DFT results

PBEsol run on Cr5Pt [#65] (remark: doubtful; without LO-TO splitting) finished: highest Γ-point phonon frequency = 300 cm^-1
r2SCAN run on Sn2GeSi5 [Cmm2] finished: lowest q = 0 optical phonon frequency ν_opt (minus sign if imaginary) = 73.19 cm^-1, average lattice thermal conductivity at room temperature = 37.43 W m⁻¹ K⁻¹, lattice thermal conductivity (κ_xx + κ_yy + κ_zz)/3 at room temperature with one isotope per element = 42.80 W m⁻¹ K⁻¹
LDA run on MgCd4Se5 [R3m], +1.2% biaxial strain in the (0001) plane (remark: doubtful: the cell isn't fully relaxed) finished: calculated energy band gap = 0.6 eV
r2SCAN run on CrB-type YSi (remark: without LO-TO splitting) finished: highest Γ-point phonon frequency = 335 cm^-1
PBEsol run on Cu2CoCrO4 [#12] finished: V/N = 10 Å³ per atom
PBEsol run on NaFeSe2 [#119] (remark: not the ground state) finished: ΔE_f = -0.4 eV/atom
r2SCAN run on GeMo3C3Sn [#38] finished: density of states N(E) averaged over approximately E_F ± 0.2 eV = 0.331 states/eV per atom
HLE17 run on In2SeBr4 [#139] finished: hole eff. mass (directional harmonic avg.) = 0.712 m₀
r²SCAN+D4 run on Ba2CaSiO5 [#111] finished: effective mass of electrons = 0.43 m₀
GW (G0W0@r²SCAN) run on Ba2Mg4Se5S [#5] finished: calculated energy band gap = 3.0 eV
LDA run on In2AlNAs2 [#156] finished: lowest q = 0 optical phonon frequency ν_opt (minus sign if imaginary) = 38.09 cm^-1
HSE06 run on VHfTaO6 [P42nm] finished: largest single-site spin moment (m_max) = 1.668 μ_B
HSE06 run on RuRh4Al5 [#123] finished: density of states N(E) averaged over approximately E_F ± 0.2 eV = 0.156 states/eV per atom, Voigt–Reuss–Hill shear modulus = 128.2 GPa, VRH Young's modulus = 321.8 GPa, elastic stiffness c11 = 398.9 GPa, elastic stiffness c12 = 135.9 GPa, elastic stiffness c13 = 122.8 GPa
r2SCAN run on NaLiZnSe2 [#156] finished: hole eff. mass (directional harmonic avg.) = 0.577 m₀
MACE-MPA-0 (machine-learned potential) run on Na2SiP2 [#72] finished: Voigt–Reuss–Hill shear modulus = 11.98 GPa, VRH Young's modulus = 32.12 GPa, Poisson's ratio (Voigt–Reuss–Hill average) = 0.341, longitudinal sound speed in the polycrystalline material = 4.922 km s⁻¹, transverse wave speed c_T in a polycrystalline solid = 2.418 km s⁻¹, Θ_D (elastic) = 288.3 K
PBEsol run on MnRe3Ga4Si4 [#107] (remark: without LO-TO splitting) finished: highest Γ-point phonon frequency = 444 cm^-1
r²SCAN-L run on SnGe2STe2 [#156] finished: ΔE_f = -0.2 eV/atom
r2SCAN run on Ca2Rh3As [#166] finished: basal-plane resistivity due to electron-phonon scattering at room temperature = 34.27 μΩ·cm, ρ_ph(300 K) along c = 26.55 μΩ·cm, e-ph coupling constant = 0.420, conduction-electron mean free path at room temperature = 5.981 nm
rev-vdW-DF2 run on TiSnS2Se2 [#164] finished: V/N = 23 Å³ per atom
OFR2 run on LuCu4In [#216], (001)-plane biaxial strain: +1.2% finished: V/N = 15 Å³ per atom
EAM (force field) run on Ag2Cu [#129] finished: V/N = 16 Å³ per atom
r2SCAN run on Cu2InAlO4 [#10] finished: transverse wave speed c_T in a polycrystalline solid = 3.159 km s⁻¹, Θ_D (elastic) = 464.1 K
r2SCAN run on MgSO4 [Pmn21] (remark: without LO-TO splitting) finished: highest Γ-point phonon frequency = 1204 cm^-1; vs measured: MgSO4 (Pnma): highest zone-centre phonon = 1256 cm⁻¹ (powder, Raman spectroscopy)
HSE06 run on 10H-ZnS [P63mc], -2.4% biaxial strain in the (0001) plane finished: calculated energy band gap = 3.4 eV; vs measured: unstrained ZnS (phase not stated): band gap = 3.7 eV (0 K)
HSE06 run on CdAgBi [#186] finished: calculated energy band gap = 0.0 eV
r2SCAN run on RbAgSnCl6 [#149] finished: lowest q = 0 optical phonon frequency ν_opt (minus sign if imaginary) = 18.27 cm^-1
PET-OMAD-S (machine-learned potential) run on Sc2RhZn [Fm-3m] finished: V/N = 17 Å³ per atom
HSE06 run on Ti4ZnInP2 [#187] finished: lowest q = 0 optical phonon frequency ν_opt (minus sign if imaginary) = 74.49 cm^-1
r²SCAN+rVV10 run on TaPd2P2 [#164], at the lattice parameters of ZrPd2P2 finished: density of states N(E) averaged over approximately E_F ± 0.2 eV = 0.509 states/eV per atom
HSE06 run on MgPb3S3Se [#160] finished: calculated energy band gap = 0.7 eV
evGW@r²SCAN run on ScCd3AlO6 [#160], under 8 GPa pressure finished: calculated energy band gap = 2.5 eV
PBEsol run on Pt3Cu5 [#166] finished: compression modulus = 213 GPa